Calculated properties

- LiTl2AgTe2 (P-4m2): r2SCAN+rVV10 mass density 7.54 g/cm^3, cohesive energy Ec 2.90 eV atom⁻¹
- TaO2 (P21/c), compare: mixture: RPBE against the same mixture RPBE energy relative to the mixture of competing phases 57 meV per atom
- Hf2PS2 (P63/mmc): r2SCAN+rVV10 mass density 7.21 g/cm^3, cohesive energy Ec 6.22 eV atom⁻¹, DOS at EF 0.356 per eV per atom
- NaBiS2 (C2/c): HSE06+D3 calculated energy band gap 1.18 eV [measured: NaBiS2 (alloy, Fm-3m): band gap 1.4 eV (nanostructure, optical absorption)]